First-principles data

We ran DFT (PBE) on hexagonal ordered Ta0.5Nb0.5N (space group P-6m2, hexagonal) (+1% isotropic strain within the (11-20) plane) (remark: without LO-TO splitting) and found that its highest-frequency Γ mode without LO–TO splitting is 621 1/cm.
When tetragonal SnTi2CaO6 (space group P4/mmm, tetragonal) (using the PbTi2SnO6 cell parameters) is calculated with DFT (PBEsol) (remark: without LO-TO splitting), the highest-frequency Γ mode without LO–TO splitting is 777 1/cm.
We ran GFN1-xTB (tight binding) on In3Ga2AlN6 (space group Cm) (remark: without LO-TO splitting) and found that its highest-frequency Γ mode without LO–TO splitting is 494 1/cm.
When HgTe (space group P6422) is calculated with DFT (PBEsol) (remark: without LO-TO splitting), the highest-frequency Γ mode without LO–TO splitting is 150 1/cm. As measured, HgTe (zinc blende, F-43m) has a highest zone-centre phonon of 116 cm⁻¹ (film, 1.5 K, resonant Raman scattering).
When monoclinic ordered PdGe0.5Si0.5 (space group P21/m, monoclinic) is calculated with PET-OMat-S (machine-learned potential) (remark: without LO-TO splitting), the highest-frequency Γ mode without LO–TO splitting is 334 1/cm.
When Cs2Cd2Cl3Br3 (space group P-6m2) is calculated with PET-OMAD-S (machine-learned potential) (remark: without LO-TO splitting), the highest-frequency Γ mode without LO–TO splitting is 236 1/cm.
When orthorhombic Pd2Pt4GeSi2 (space group Immm, orthorhombic) is calculated with PET-OMat-S (machine-learned potential) (remark: without LO-TO splitting), the highest-frequency Γ mode without LO–TO splitting is 390 1/cm.
When trigonal CdPbTe2 (space group P3m1, trigonal) is calculated with PET-OMat-S (machine-learned potential) (remark: without LO-TO splitting), the highest-frequency Γ mode without LO–TO splitting is 127 1/cm.
When rhombohedral Al2BiTiO6 (space group R32, rhombohedral) is calculated with MACE-MPA-0 (machine-learned potential) (remark: without LO-TO splitting), the highest-frequency Γ mode without LO–TO splitting is 748 1/cm.
We ran DFT (PBE) on wurtzite InAs (space group P63mc, hexagonal) (remark: without LO-TO splitting) and found that its highest-frequency Γ mode without LO–TO splitting is 201 1/cm. Experimentally, InAs (P63mc) has a highest zone-centre phonon of 217.2 cm⁻¹ (nanostructure, 78 K, Raman scattering).
We ran PET-OMat-S (machine-learned potential) on 4H-Si (remark: without LO-TO splitting) and found that its highest-frequency Γ mode without LO–TO splitting is 506 1/cm. When Si (diamond cubic, Fd-3m) is measured, the highest zone-centre phonon is 520 cm⁻¹ (single crystal, micro-Raman).
When trigonal PbSi3C4 (space group P3m1, trigonal) is calculated with GFN1-xTB (tight binding) (remark: without LO-TO splitting), the highest-frequency Γ mode without LO–TO splitting is 869 1/cm.